Simulation summary

Formula & Symmetry & System & lab value & Theory & Remark & Result \\
\hline
CH3NC(CH3)NCH2* + O* → CH3NC(CH3)NCH* + OH* step on the (0001) surface of Ru & - & - & - & optB88-vdW//rev-vdW-DF2 & not checked against measurements & ΔE_r (each adsorbed species calculated separately) 0.62 eV \\
aqueous conversion of [Zn(NH3)(H2O)5]²⁺ (octahedral, singlet) to [Zn(NH3)(H2O)3]²⁺ (tetrahedral, singlet) & - & reaction balanced with liquid water & - & r2SCAN-D4/SMD//B3LYP-D4 with no outer waters & not checked against measurements & ΔG°(25 °C) 26.3 kJ/mol \\
bare Cu2O(111) & - & ordered monolayer of the carboxylic acid C13H10O2 (R-COOH → RCOO* + H*, R = biphenyl-4-yl, H* on a surface anion), 3.23 molecules per nm², 1 per cell & - & optB88-vdW on rev-vdW-DF2 geometries & this kind of calculation missed its lab check; such changes were mostly too negative; a non-stoichiometric surface may be more stable; protons moved, so the layer isn't quite the equation's product; includes a rearrangement of the surface & change in work function after coating, taken as the vacuum-level step with band bending neglected -1.57 eV \\
clean (100) facet of the cubic polymorph of TaN (distorted structure) & - & C atom (in C4F6; bonded to F and 2 C; one of 2 alike) of reacted octafluorocyclobutane (split into C4F6 (on Ta) and 2 × F (on Ta)), at a coverage of 0.65/nm² & - & PBEsol ΔSCF on r2SCAN+rVV10 geometries & its lab check passed, but had no case like this; the thin slab distorts; the surface is metastable, as it has a lower form; the slab is probably too thin, so it may be 0.4 eV off; other products may be lower & C 1s core-level binding energy (CLBE, Fermi-level reference, aligned to one measured peak) 287.78 eV \\
[Sn(NH2OH)(OH)4(H2O)] in aqueous solution & - & distorted octahedral, singlet, ligand bound by 1 amine N, protonated at O on N; ligand, in any protonation state: hydroxylamine & - & B3LYP-D4/C-PCM with no outer waters & - & Sn–N(amine) distance 2.305 angstrom; shortest Sn–O(hydroxide) distance 2.029 angstrom; longest Sn–OH bond 2.050 angstrom; Sn–O_w bond distance 2.346 angstrom \\
H-covered InN(0001)-2×2 with N adatoms & - & reaction H(g) + H* → H2(g) (abstraction by a radical) at a surface N adatom, 1.30 nm² cell & - & RPBE//r2SCAN+rVV10 & r2SCAN+rVV10 missed its lab check on barriers & barrier height referenced to the adsorbed state 0.12 eV; E_TS relative to separated reactants 0.17 eV; reverse reaction barrier relative to the adsorbed product state 0.18 eV; energetic span of the reaction path, desorption included (largest rise from any state to a later one) 0.17 eV \\
clean Pt(111) surface after uptake of 7.5 H atoms/nm² & - & reaction 1/2 H2(g) → H(surface), simulation cell with a 0.80 nm² cross-section parallel to the surface & - & r2SCAN+rVV10 & this method missed its lab check; r2SCAN+rVV10's magnetism here may be an artefact & mean reaction energy between zero coverage and this coverage -0.54 eV; average reaction energy from 5.0 per nm² to this coverage -0.50 eV \\
In-Ga-Zn oxide (amorphous, 1:3:6 metal atomic ratio) & - & In atom (neighbours O at 2.01, 2.12, 2.17, 2.40 and 2.51 Å; nearest metal Zn at 3.13 Å; 2.28 Å from the defect) at an O vacancy (charge +2; the missing O was bonded to 1 In and 2 Zn; nearest metals In at 2.3 Å, Zn at 2.6 Å, Zn at 2.9 Å, Zn at 2.9 Å and Zn at 3.1 Å) & - & r2SCAN & not checked against measurements; a learned potential made the glass; without the cell's charged background, about 0.2 eV higher per unit of positive charge; with the core hole its sign may differ & initial-state ΔBE(In 1s) vs. the In mean in the defect-free film 0.90 eV; initial-state In 1s core-level binding energy shift relative to the same atom in the defect-free structure 0.78 eV \\
gas-phase ion-pair formation e⁻ + ZnMe(OiPr) → ZnMe⁻ + OiPr⁺ (rearranged) + e⁻ & - & - & - & B2GP-PLYP-D3(BJ)//ωB97X-D3(BJ) & not checked against measurements & 0 K thermochemical threshold energy 8.69 eV \\
amorphous InGaZnO4 & - & O atom (bonded to 3 In; 3.96 Å from the defect) at interstitial H (charge -1; as a hydroxyl; nearest metals Zn at 2.3 Å, Ga at 2.3 Å, In at 2.6 Å, Ga at 2.7 Å and Ga at 3.2 Å) & - & LAK on r2SCAN geometries & such values missed their lab check; a learned potential made the glass; it may ionize in a larger cell; metals trap two of the electrons, and in HSE06 such forms are almost never as stable as charge +1; includes a lasting rearrangement of the glass; the sign means little, as η is near 1 & ¹⁷O NMR quadrupolar coupling parameter C_Q 4.19 MHz \\
vapor-phase Al(OAc) splitting into one aluminum atom and OAc & - & - & - & ωB97M-V//ωB97X-D3(BJ) & not checked against measurements & BDE at 0 K 5.51 eV \\
gold (Au) & Fm-3m, cubic & (100) surface, slab t = 16.5 Å, (1×1) relaxed, layer spacing at cut d = 2.06 Å & work function 5.22 eV ((100) face) & r2SCAN & - & work function Φ 5.1 eV \\